Calculated properties

With LDA, we obtain for w-AlN a formation energy of -1.69 eV/atom. As measured, AlN (P63mc) has a formation enthalpy of -76.1 kcal/mol (298 K, dissociation pressure).
With r²SCAN+rVV10, we obtain for Fe2Co3Ni3 in P-4m2 (remark: doubtful: it includes the strain energy of another functional's geometry) a formation energy of -0.08 eV/atom.
Calculations on CrZrCN in P4/mmm with PBEsol (remark: not the ground state) yield a formation energy of -0.60 eV/atom.
Calculations on Pb7SnS4Se4 in Cmmm with r2SCAN (remark: doubtful: it includes the strain energy of another functional's geometry) yield a formation energy of -0.65 eV/atom.
With PET-OMat-S (machine-learned potential), we obtain for Sn2ZrMo2S10 in P-3m1 (remark: doubtful: it includes the strain energy of another functional's geometry) a formation energy of -0.61 eV/atom.
Calculations on Ag3Au3GaSb in R3m with PBEsol yield a formation energy of 0.01 eV/atom.
Calculations on RuCoIrSi6 in P3m1 with r2SCAN (remark: doubtful: it includes the strain energy of another functional's geometry) yield a formation energy of -0.38 eV/atom.
Calculations on MoO3 in Ama2 with LDA (remark: doubtful: it includes the strain energy of another functional's geometry) yield a formation energy of -2.18 eV/atom. When MoO3 (molybdite, Pnma) is measured, the formation enthalpy is -745.2 kJ/mol (298 K).
With r2SCAN, we obtain for La3Mn3Al2C2 in P-4m2 (remark: doubtful: it includes the strain energy of another functional's geometry) a formation energy of 0.06 eV/atom.
Calculations on NaAgClBr in R3m with r2SCAN yield a formation energy of -1.28 eV/atom.
Calculations on Al2PBi in P3m1 with optB88-vdW (remark: doubtful: it includes the strain energy of another functional's geometry) yield a formation energy of -0.25 eV/atom.
With r2SCAN, we obtain for PtSi in Pm-3m a formation energy of -0.14 eV/atom. Measurements on PtSi (Pnma) find a formation enthalpy of -120 kJ/mol (298.15 K).